Simulation summary

According to r2SCAN, FeCoNi₂ (space group P3̄m1) has a formation energy of 0.00 eV per atom.
At the HSE06@PBE level, wurtzite lithium iodide shows a theoretical band gap of 5.36 eV. In experiments on LiI (P63mc), the optical gap is 6.12 eV (film, exciton spectrum).
At the r²SCAN+D3(BJ) level, BiSb₇O₄S₈ (space group I4mm) (remark: doubtful: the gap is so narrow that the bands may be inverted) shows an electron effective mass of 0.24 electron masses.
According to r2SCAN, a (100) slab of SrMgPd (space group Pnma) (7.5 Å film) has a mean distance to the nearest neighbour of 2.810 Å, a distance between the film's outermost nuclei of 6.463 Å and a shortest distance between two atoms of 2.554 Å.
At the PBEsol level, FeGa₄Al (space group I4/mcm) shows a formation energy of -0.15 eV per atom.
At the B3LYP level, Cd5Hg7S10Se2 (space group Pm) (remark: doubtful: it includes the strain energy of another functional's geometry) shows an energy of mixing from Cd6S5Se and Hg6S5Se in the R3m structure of 0.579 meV/atom.
According to r2SCAN, a (001) film of WAl (about 12 Å thick ({100} on the underlying cubic axes), with Pt for the outermost Al) has a density of states within about 0.2 eV of the Fermi level of 0.625 states/eV per atom.
At the HSE06 level, a (100) slab of Au₅Ag₂Cu (space group I4/mmm) (6.0 Å film) shows a density of states within about 0.2 eV of the Fermi level of 0.277 states/eV per atom.
According to r2SCAN, a (101) slab of Ni₄Zn (space group I4/m) (8.9 Å film) has a magnetic moment of 0.49 μB per atom.
According to BEEF-vdW, the point defect Coᵢ⁰ in La₆CoZn₂ (space group P6̄2m) (27-atom cell, from the pure elements) (remark: doubtful: it includes the strain energy of another functional's geometry) has a formation energy of 0.44 eV.
According to vdW-DF2, a (001) slab of FeSi-type PtAl (7.3 Å film) has a theoretical band gap of 0.00 eV. As measured, bulk PtAl (P213) has a band gap of 0 eV (a metal, no gap).
According to PET-OMat-S (machine-learned potential), the point defect Pd_Ir⁰ (4-fold site) in Y₂Ir₃PdGa₄ (space group P4̄m2) (30-atom cell, from the pure elements) has a formation energy of -0.26 eV.
At the LDA level, an isolated sheet of ZrSnS₃Se (space group Cm) (1 layer) (remark: doubtful: it includes the strain energy of another functional's geometry) shows a formation energy of -0.93 eV per atom.
At the OFR2 level, Y4CSeS (space group Imma) shows a density of states within about 0.4 eV of the Fermi level of 0.541 states/eV per atom.
At the HSE06 level, ordered Cs₀.₂Rb₀.₈Br (space group I4/mmm) shows a lattice constant a of 4.998 Å, a lattice constant c of 35.26 Å, a density of 3.297 g/cm³, a mean distance to the nearest neighbour of 3.481 Å and a shortest distance between two atoms of 3.456 Å.
According to AM05, Pd₈Bi₃P (space group Cm) has a density of states within about 0.4 eV of the Fermi level of 0.394 states/eV per atom.
At the r²SCAN+rVV10 level, a (101̄0) slab of Sc₆AgTe₂ (space group P6̄2m) (6.7 Å film) shows a surface energy of 1.12 J/m².
At the BEEF-vdW level, the point defect Ga_Ag⁰ (site 2 of 4) in Sr₂Ag₅Ga₃ (space group P4̄m2) (30-atom cell, from the pure elements) (remark: doubtful: it includes the strain energy of another functional's geometry) shows a formation energy of -0.19 eV.
According to r²SCAN0, the point defect Sb_Bi in Ca₂AlBiO₆ (space group P2₁/c) (1 in 4) has a theoretical widest gap near the Fermi level of 4.442 eV and a theoretical gap between filled and empty levels of 4.442 eV.
According to r²SCAN+rVV10, the (11-20) surface of Ti3Pt2NiSi3 (space group P3m1) (4.1 Å film) has an electron affinity of 4.11 eV.
At the PBEsol level, Ca substituting for Dy in RbDyO2 (space group R-3m) (1 in 7) shows a lattice constant a of 3.455 Å, a lattice constant c of 19.28 Å, a mean distance from the doped site to its 6 nearest neighbours of 2.392 Å and a change in volume per atom of -0.611 %.
According to r2SCAN, the point defect Mn_Fe in ZrFe₄Au (space group F4̄3m) (1 in 16) has a density of states within about 0.4 eV of the Fermi level of 0.655 states/eV per atom, a spin polarisation near the Fermi level of -45.95 %, a net spin moment of the cell of 37.26 μB and a largest spin moment on one atom of 3.250 μB.
At the PBEsol level, ordered Hf₂.₇₅Ti₀.₂₅N₄ (space group Pm) shows an electron effective mass of 0.55 electron masses.
At the HSE06 level, the point defect C_N (next to 3 W and 3 Y) in YWN₂ (space group Pnma) (1 in 16) shows a theoretical gap between filled and empty levels of 0.000 eV.
At the vdW-DF2 level, the point defect W_Cr in La₂CrAl₃ (space group P6₃/mmc) (1 in 6) (remark: doubtful: it includes the strain energy of another functional's geometry) shows a substitution energy of 0.00 eV.
According to B3LYP, Zn-kapellasite (H₆Cu₃ZnO₆Cl₂) has a theoretical widest gap near the Fermi level of 3.640 eV, a theoretical gap between filled and empty levels of 3.640 eV and a largest spin moment on one atom of 0.741 μB.
According to PBEsol, D022 MoNi₃ has a density of states within about 0.2 eV of the Fermi level of 0.752 states/eV per atom, a mean Fermi velocity of 3.082 10⁵ m/s, a shear modulus (Hill average) of 107.7 GPa, a Young's modulus (Hill average) of 283.9 GPa, an elastic constant C11 of 350.6 GPa and an elastic constant C12 of 229.3 GPa.
At the mBEEF level, the (010) surface of CoPS (space group Pmn21) (17.5 Å film) shows a work function of 5.36 eV.
At the PET-OMat-S (machine-learned potential) level, YScMn₂CSi₂ (space group Cm) shows a formation energy of -0.65 eV per atom.
According to vdW-DF2, Sc₄TaPN₄ (space group Immm) has a density of states within about 0.4 eV of the Fermi level of 0.238 states/eV per atom and an energy of mixing from Sc4TaN5 and Sc4TaP5 in the Immm structure of 167.1 meV/atom.
At the r2SCAN level, a (110) slab of MnRuCoSn (space group F4̄3m) (8.6 Å film) shows a density of states within about 0.2 eV of the Fermi level of 0.589 states/eV per atom, a spin polarisation near the Fermi level of 25.41 % and a largest spin moment on one atom of 3.930 μB.
At the HSE06 level, the point defect Zn_Cu in TiCuAl (space group I4mm) (1 in 9) shows a density of states within about 0.4 eV of the Fermi level of 0.447 states/eV per atom.